First-principles data

Task: estimate the HSE06 result for neutral H_{i} in MgCdZnS3 in Cm (36-site supercell, all Δμ = 0 relative to the elemental phases) (remark: doubtful: it includes the strain energy of another functional's geometry).
Answer: formation energy 2.4 eV

Task: estimate the PBEsol result for the (10-10) face of Li4BaBi2 in R-3m (slab thickness = 7.0 Å) (remark: doubtful: the cells may differ in a second way, such as a distortion that only some of them made, so their differences needn't come from the stated change).
Answer: electron affinity 3.0 eV

Task: estimate the PBEsol result for Cu2GaAl3 in P-4m2.
Answer: density of states within about 0.4 eV of the Fermi level 0.283 states/eV per atom

Task: estimate the r2SCAN+D3(BJ) result for As_{Mo} in ZrMo2O8 in P-3m1 (doped with 16.7% arsenic).
Answer: net spin moment of the cell 1 μB and largest spin moment on one atom 0.530 μB

Task: estimate the HISS result for Ni5Sb2 in P-1.
Answer: density of states within about 0.4 eV of the Fermi level 0.423 states/eV per atom

Task: estimate the r²SCAN result for NiWO4 in P2_1/c.
Answer: formation energy -1.9 eV per atom
In the lab, NiWO4 (P2/c) shows a formation enthalpy of -270.9 kcal/mol (298 K).

Task: estimate the HSE06 result for Mg_{Na} in NaAgF2 in R-3m (1 of 7 replaced) (remark: doubtful: it includes the strain energy of another functional's geometry).
Answer: substitution energy -1.5 eV

Q: What does mTASK give for Cu4SiGeS6 in P1?
A: The theoretical band gap is 1.4 eV.

Task: estimate the HSE06+D3(BJ) result for a 2D slab of PdBr3 in C2/m (N = 2 layers) (remark: doubtful: the cells may differ in a second way, such as a distortion that only some of them made, so their differences needn't come from the stated change).
Answer: density of states within about 0.2 eV of the Fermi level 0.556 states/eV per atom

Q: What does v2-sregTM give for the (001) face of CaAg4P2 in P4_2/mnm (slab thickness = 8.2 Å) (remark: doubtful)?
A: The work function is 4.7 eV.

Task: estimate the optB86b-vdW result for the (110) face of ScHfN2 in P4/mmm (slab thickness = 11.2 Å) (remark: doubtful: it includes the strain energy of another functional's geometry).
Answer: surface energy 1.9 J/m²

Q: What does HSE06 give for kesterite Cu2ZnSiS4?
A: The volume is 18 Å³ per atom.
Measurements on Cu2ZnSiS4 (Pmn21) find a volume of 18.26 Å³/atom (296 K, diffraction).